1. (11-20) GaN2Sc surface (P3m1, trigonal), 10.1 Å thick film: DFT (PBEsol) surface energy per unit area 1.43 J m-2
2. AsB3P2 (I-4m2, tetragonal): DFT (PBEsol) CBM effective mass 0.32 m_e
3. In4Te3 (R-3m, rhombohedral), substitutional Pb impurity at the In site (next to 6 Te), 1 out of 16: DFT (r2SCAN) lattice constant a 4.387 Å, lattice constant c 39.16 Å, average distance from the dopant site to its 6 nearest neighbors 3.223 Å, ΔV/V (per-atom volumes) 1.285 %
4. Si2TiZr, slab cut parallel to the (100) plane, slab thickness of about 8 Å, indexed in the ordered cell, Ti atoms nearest the surface replaced with Ni: DFT (PBE) average distance from each atom to its closest neighbor 2.471 Å, distance between the outermost atomic planes 5.774 Å, shortest interatomic distance between a substituted site and the remainder of the film 2.281 Å
5. (11-20) HgSeTeZn surface (R3m, rhombohedral), 6.6 Å thick film: PBE+D4 ionization energy 5.18 eV
6. CHfNNb (P4/mmm, tetragonal): revPBE density of states within about 0.4 eV of the Fermi energy 0.364 states/eV per atom
7. (11-20) rhombohedral AlLaO3 surface, 5.4 Å thick film: DFT (r2SCAN) average distance from each atom to its closest neighbor 1.941 Å, vertical distance between the film's topmost and bottommost nuclei 4.613 Å, shortest interatomic distance 1.804 Å
8. Pb5S3SeTe (R3m), In substituting for Pb (site 1 of 5), 1 in 20: PET-MAD-S 1.6 (machine-learned potential) substitutional energy 0.51 eV
9. K5Te3 (I4/m): hybrid DFT (HSE06) computed largest energy gap near the Fermi level 0.986 eV, computed occupied-unoccupied gap 0.986 eV
10. MgNiTe4 (P21/c, monoclinic): PET-OMat-S (machine-learned potential) (remark: without LO-TO splitting) highest-frequency Γ mode without LO–TO splitting 239 cm-1
11. TaNbO5 (Pmc21): DFT (PBE) ΔH_mix relative to Ta2O5 (Pbam) and Nb2O5 (Pbam) 1.447 meV per atom
12. hexagonal diamond (C), (0001) surface plane, H-passivated thin film, t = 14.6 Å: DFT (PBE) ionization energy 3.14 eV
13. CN5Ti6 (P2/m, monoclinic), substitutional P impurity at the N site (site 3 of 3), with 10% phosphorus: BLYP density of states within about 0.4 eV of the Fermi energy 0.393 states/eV per atom
14. Cs2Cd2I5Br (I4/mmm): DFT (r2SCAN) computed bandgap 0.23 eV
15. Bi4GeSnTe8 (C2/m, monoclinic), nanosheet, 1 ML: rev-vdW-DF2 formation energy from the elements -0.17 eV atom⁻¹
16. AlInGa6Sb6As2 (Imm2): r²SCAN+rVV10 formation energy from the elements -0.21 eV atom⁻¹
17. 2H-TaS2 (P63/mmc), sheet, 1 layer: vdW-DF-cx work function φ 5.98 eV; vs lab value: TaS2 (P63/mmc): work function 5.6 eV
18. Ba3Nb2O9Sr (P-3m1, trigonal), substitutional Ta impurity at the Nb site, 1 out of 4: MACE-MPA-0+D3(BJ) (machine-learned potential) substitutional energy -1.20 eV
19. (10-11) ilmenite-type NiO3Ti surface, 8.4 Å thick film: HSE03 total magnetic moment per atom 0.40 μB/atom
20. rhombohedral perovskite GaLaO3, neutral antisite Ga on the La sublattice, pure-element reservoirs, 30-atom supercell: MACE-MPA-0 (machine-learned potential) E_form 5.93 eV
21. YSc3InN5 (I4mm): DFT (PBEsol) computed occupied-unoccupied gap 0.094 eV
22. rock-salt AlN: PET-MAD-S 1.6 (machine-learned potential) polycrystalline longitudinal sound velocity 10.99 km/s, polycrystalline shear wave velocity 6.992 km/s, θD from elastic constants 1133 K; vs lab value: AlN (P63mc): longitudinal speed of sound 10.4 km/s (single crystal, thickness extensional mode), transverse speed of sound 6.4 km/s (from the single-crystal elastic constants); AlN (wurtzite, P63mc): Debye temperature 950 K (0 K, calorimetric)
23. TiPdSi2 (Pmn21), (010) surface, 17.2 Å film: PET-MAD-S 1.6 (machine-learned potential) surface energy per unit area 0.99 J m-2
24. GeSSeSn (Pm, monoclinic): GLLB-SC computed minimum direct band gap 1.674 eV
25. AlF4K, slab cut parallel to the (100) plane, slab thickness of about 7 Å, indexed in the ordered cell, F atoms nearest the surface replaced with Br: DFT (PBE) average distance from each atom to its closest neighbor 1.999 Å, distance between the outermost atomic planes 7.974 Å, shortest interatomic distance between a substituted site and the remainder of the film 2.332 Å
26. (11-20) Mo2N surface (R-3m, rhombohedral), 7.2 Å thick film: DFT (PBEsol) surface energy per unit area 3.09 J m-2
27. (100) GeSi3TaTi surface (C2, monoclinic), 6.4 Å thick film: RPBE (remark: doubtful: it includes the strain energy of another functional's geometry) surface energy per unit area 1.71 J m-2
28. nisbite (NiSb2), (010) surface plane, 12.8 Å thick film: DFT (r2SCAN) density of states within about 0.2 eV of the Fermi energy 0.514 states/eV per atom
29. Ta2AsP (P-6m2), neutral Ta vacancy, 36-atom cell, from the pure elements: PW91 (remark: doubtful: it includes the strain energy of another functional's geometry) E_form 3.73 eV
30. Mn3Sn (P63/mmc), (0001) surface, 6.5 Å film: DFT (PBE) density of states within about 0.2 eV of the Fermi energy 1.141 states/eV per atom, spin polarization near the Fermi level -41.90 %, maximum local spin moment 3.361 μ_B
31. Be5Zr (R32, rhombohedral): PET-OMAD-S (machine-learned potential) mean atomic volume 11.5 Å³/atom
32. (001) Fe6Mn surface (C2/m, monoclinic), 11.3 Å thick film: CHGNet 0.3.0 (machine-learned potential) surface energy per unit area 1.64 J m-2